Computed values

Within QSGW, LiYPdSi (space group F-43m) is found to have a computed band gap of 0.77 eV.
In experiments on Li2O (Fm-3m), the optical gap is 6.6 eV (optical absorption). Within ωB97X, Li2O (space group P42/mnm) is found to have a computed band gap of 10.00 eV.
Within LDA (VWN), Pd3Zn (space group Pm-3m) ((001) biaxial strain, ε = -0.75%) is found to have a computed band gap of 0.00 eV.
Within HSE06, CuNiTiZn (space group F-43m) is found to have a computed band gap of 0.00 eV.
Within HISS, KRbLaYTe2S2 (space group P2/m) is found to have a computed band gap of 2.78 eV.
Within PBEsol, MoNbP3V (space group R3) ((0001) biaxial strain, ε = +1.6%) is found to have a computed band gap of 0.00 eV.
Within r2SCAN+rVV10, SnZr3STe7 (space group P3m1) (-1.2% biaxial strain in the (0001) plane) is found to have a computed band gap of 0.00 eV.
B2Cr3V (space group Fmm2) (+1.6% uniaxial strain parallel to [001]) was studied in vdW-DF3-opt2, where its computed band gap equals 0.00 eV.
Al5Mn (space group P-62m) (+1.5% biaxial strain parallel to (0001), zero out-of-plane strain) was studied in vdW-DF3-opt1, where its computed band gap equals 0.00 eV.
Within HSE06, AgRuGa (space group Pmmm) is found to have a computed band gap of 0.00 eV.
Within HSE06, ordered CdSe0.25Te0.75 (space group Pm) ((001) biaxial strain, ε = -1.5%) is found to have a computed band gap of 1.29 eV.
S2Se4Sn2Ti (space group P-3m1) ((0001) biaxial strain, ε = +3%) was studied in TPSS, where its computed band gap equals 0.20 eV.